First-principles data

We ran DFT-PBEsol on γ-Si3N4 [Fd-3m] (+0.8% biaxial strain in the (001) plane) and found that its calculated smallest direct gap is 3.181 eV. Experimentally, unstrained Si3N4 (cubic spinel, Fd-3m) has a band gap of 4.8 eV (powder, soft X-ray absorption and emission spectroscopy).
We ran TASK on zinc-blende ZnSe [F-43m] and found that its calculated smallest direct gap is 2.696 eV. Experiment gives it a band gap of 2.67 eV (300 K, direct).
When YF3 [Pnma] (+1.5% biaxial strain in the (001) plane) is calculated with HSE06@PBE, the calculated smallest direct gap is 9.998 eV.
We ran DFT-HSE06 on ordered ZnS0.5Te0.5 [P-4m2] and found that its calculated smallest direct gap is 1.958 eV.
We ran HSE06@PBE on ordered In0.5Al0.5N [P3m1] and found that its calculated smallest direct gap is 2.058 eV. Measurements on In0.5Al0.5N (alloy, wurtzite, P63mc) find an optical gap of 2.56 eV (film, sputtered on sapphire, degenerate n-type 10^20-10^21 cm-3, Burstein-Moss shifted).
When NaLiCu2O4 [P-1] (+1.5% biaxial strain in the (010) plane) is calculated with PBE+D3(BJ), the calculated smallest direct gap is 0.934 eV.
When cubic NaTaO3 [Pm-3m] is calculated with PW91, the calculated smallest direct gap is 3.064 eV. In the lab, NaTaO3 (perovskite, Pnma) shows a band gap of 4.0 eV (approximate).
We ran GW (G0W0@PBE) on c-BP and found that its calculated smallest direct gap is 4.284 eV. Experiment gives BP (F-43m) a smallest direct gap of 4.25 eV (film, photo- and electroreflectance).